Compound, Symmetry, System, Method, Remark, Result, experimental value
cubic Ca2 Mn1 O6 Ti1, No. 225, -, PBE+U, not the ground state, magnetization M 0.3 μB per atom, -
SiSn, P-3m1, -, PBEsol, -, average volume per atom 26 Å³ per atom, -
germanium monosulfide, -, "atomically thin sheet, on the lattice of GeSe", rev-vdW-DF2, -, electron affinity 3.7 eV, -
zinc-blende InSb, F-43m, +0.5% uniaxial strain along [111], PET-MAD-S 1.6 (machine-learned potential), without LO-TO splitting, highest optical phonon frequency at Γ 175 1/cm, "unstrained InSb (F-43m): highest zone-centre phonon 179.5 cm⁻¹ (300 K, THz-TDS and far-FTIR reflectivity)"
orthorhombic scandium niobate, No. 65, +0.75% uniaxial strain along [100], PBE, -, E_strained − E_unstrained 0.836 meV per atom; uniaxial stress (tension positive) 3.026 GPa, -
tetragonal Fe1 Mn1 Ni3 Pt3, No. 115, -1.5% biaxial strain in the (001) plane, r2SCAN, -, density of states within about 0.2 eV of the Fermi energy 0.418 states/eV per atom; spin polarization ratio near the Fermi energy -30.06 %; max. atomic spin moment m_s 3.911 μB; E_strained − E_unstrained 5.558 meV per atom; mean biaxial stress (tension positive) -4.698 GPa, -
trigonal cadmium fluoride, No. 152, -, PBEsol, without LO-TO splitting, highest optical phonon frequency at Γ 396 1/cm, "CdF2 (Fm-3m): highest zone-centre phonon 315 cm⁻¹ (300 K, Raman scattering)"
SrZnF4, Cmc21, on the lattice of BaZnF4, AM05, -, directionally averaged hole effective mass (harmonic mean) 2.901 mₑ, -
Cr2In, I4/mmm, -, PBEsol, -, average volume per atom 14 Å³ per atom, -
monoclinic Bi2 Fe1 O6 Ru1, No. 12, -, SCAN, -, density of states within about 0.2 eV of the Fermi energy 0.303 states/eV per atom; spin polarization ratio near the Fermi energy -90.32 %; max. atomic spin moment m_s 4.028 μB, -
orthorhombic C1 Si1 Zr1, No. 43, at 1.5 GPa, PBE, doubtful, a 5.864 angstrom; unit-cell parameter b 6.984 angstrom; unit cell dimension c 8.332 angstrom; mean bond length between the Zr site and its 3 nearest neighbours 2.252 angstrom, -
Ge8SSe3Te4, C2/m, -, optB88-vdW, -, average volume per atom 26 Å³ per atom, -